We ran PBE0 on green phase BaCuO₅Yb₂ and found that its ΔEf is -2.67 eV atom⁻¹. In the lab, AlBr3 (P21/c) shows a formation enthalpy of -527 kJ/mol, or -1.37 eV/atom (298 K). When aluminum bromide (AlBr₃) (P2₁/c, #14) is calculated with revPBE+D3, the ΔEf is -1.04 eV atom⁻¹. In the lab, Ta3N5 (Cmcm) shows a formation enthalpy of -849.8 kJ/mol (powder, high-temperature oxide melt drop solution calorimetry). We ran r2SCANh on anosovite-type tantalum(V) nitride and found that its ΔEf is -1.29 eV atom⁻¹. We ran HSE06+D3 on α-AlBO₄Pb and found that its ΔEf is -2.43 eV atom⁻¹.